First-principles data

tetragonal Al4AsSb3 in P-4m2 by DFT-PBE (remark: without LO-TO splitting) -> highest-frequency Γ mode without LO–TO splitting 338 cm⁻¹
wurtzite AlP in P63mc by DFT-PBE (remark: without LO-TO splitting) -> highest-frequency Γ mode without LO–TO splitting 427 cm⁻¹
orthorhombic Co-Pt-Ni compound Co2PtNi in Cmmm by MACE-MPA-0 (machine-learned potential) (remark: without LO-TO splitting) -> highest-frequency Γ mode without LO–TO splitting 250 cm⁻¹
hexagonal MoSSe in P-6m2, uniaxial strain ε = +0.5% along [0001] by SevenNet-l3i5+D3(BJ) (machine-learned potential) (remark: without LO-TO splitting) -> highest-frequency Γ mode without LO–TO splitting 462 cm⁻¹ [measured: MoSSe (Janus 2H-type monolayer, P3m1): highest zone-centre phonon 441 cm⁻¹ (monolayer, 298 K, Raman)]